Calculated properties

SevenNet-l3i5 (machine-learned potential) run on L12 Ag3In, +1.5% biaxial strain parallel to (110) finished: volume = 19.2 Å^3/atom; vs measured: unstrained Ag3In (Pm-3m): volume = 17.79 Å³/atom (diffraction)
DFT (PBEsol) run on MgSiN2 (#156) finished: volume = 10.9 Å^3/atom
r2SCAN meta-GGA run on tetragonal perovskite PbTiO3 (remark: doubtful: it relaxed to a cell whose proportions differ from the given one's by over 8%) finished: volume = 13.0 Å^3/atom; vs measured: volume = 12.68 Å³/atom (298 K, diffraction)
DFT (PBE) run on Tm2Ni6In3 (#167) finished: volume = 16.5 Å^3/atom